Simulation summary

[r2SCAN+rVV10] YSbTe in P4/nmm, #129: magnetization M = 0.00 μB per atom
[r2SCAN+rVV10] HfSe2S in P21/m: magnetization M = 0.00 μB per atom
[r2SCAN meta-GGA] Li2BaY2Sc2Te6 in R-3m: magnetization M = 0.00 μB per atom
[r2SCANh] YCu3O3 in Im-3, #204: magnetization M = 0.00 μB per atom
[r2SCAN meta-GGA] MnNiAl2 in P4/mmm, #123: magnetization M = 0.00 μB per atom; vs expt.: Ni0.5Mn0.5Al (alloy, Pm-3m): saturation moment per atom = 0.385 μB (4 K, vibrating sample magnetometry)
[r2SCAN meta-GGA] HgAl2GeAs4 in I-42m, #121: magnetization M = 0.00 μB per atom
[r2SCAN+rVV10] CsKSn2Sb2 in P3m1: magnetization M = 0.00 μB per atom
[r2SCAN+rVV10] Mg3WO2(OH)2S2 in P3m1, #156: magnetization M = 0.00 μB per atom
[r2SCAN+rVV10] In2SnTe3 in I4/mmm, #139: magnetization M = 0.00 μB per atom
[r2SCAN meta-GGA] Yb2HfO4 in Pbam: magnetization M = 0.00 μB per atom
[r2SCAN meta-GGA] LiLu2AgMg8S12 in F222, #22: magnetization M = 0.00 μB per atom
[HSE06 hybrid DFT] ordered GeSe0.5S0.5 in R3m, #160: magnetization M = 0.00 μB per atom
[r2SCAN+rVV10] Bi2OF4 in P21/m, #11: magnetization M = 0.00 μB per atom
[r2SCAN+U] Na14Cu7Ti5Sn2O28 in C2/m (remark: the magnetic order is undecided): magnetization M = 0.12 μB per atom
[HSE06+D3] LiMgBN2 in I-4m2, #119: magnetization M = 0.00 μB per atom
[r2SCAN+U] NiAs-type MnO in P63/mmc: magnetization M = 0.00 μB per atom
[r2SCAN meta-GGA] Nowotny–Juza lithium zinc arsenide: magnetization M = 0.00 μB per atom
[r2SCAN meta-GGA] aluminium diboride (AlB2) in Immm, #71: magnetization M = 0.00 μB per atom
[r2SCAN meta-GGA] TiW in Cmmm, #65: magnetization M = 0.00 μB per atom
[r2SCAN meta-GGA] Ti3B2N2 in R-3m, #166: magnetization M = 0.00 μB per atom
[r2SCAN meta-GGA] AlSiC2 in P-4m2, #115: magnetization M = 0.00 μB per atom
[r2SCAN meta-GGA] Ni2PdSb in I4/mmm, #139: magnetization M = 0.00 μB per atom
[r2SCAN meta-GGA] Tl2Ti2O7 in Pnma, #62: magnetization M = 0.00 μB per atom
[r2SCAN meta-GGA] Al4B9 in R-3m, #166: magnetization M = 0.00 μB per atom
[r2SCAN+rVV10] KGeSb in P63mc, #186: magnetization M = 0.00 μB per atom
[r2SCAN meta-GGA] NaMgMn2GeAs in P4mm, #99: magnetization M = 0.00 μB per atom
[r2SCAN meta-GGA] ZrTaN in P4/nmm, #129: magnetization M = 0.00 μB per atom
[HSE06 hybrid DFT] La2Pt2O7 in Fd-3m: magnetization M = 0.00 μB per atom
[r2SCAN meta-GGA] BeCP2 in I-42d, #122: magnetization M = 0.00 μB per atom
[HSE06 hybrid DFT] Be2Ga4Sn2GeO14 in P1: magnetization M = 0.00 μB per atom
[r2SCAN meta-GGA] Gd3BiMnTi3O14 in R-3m (remark: the magnetic order is undecided): magnetization M = 1.09 μB per atom
[HSE06 hybrid DFT] MgHfN2 in I41/amd: magnetization M = 0.00 μB per atom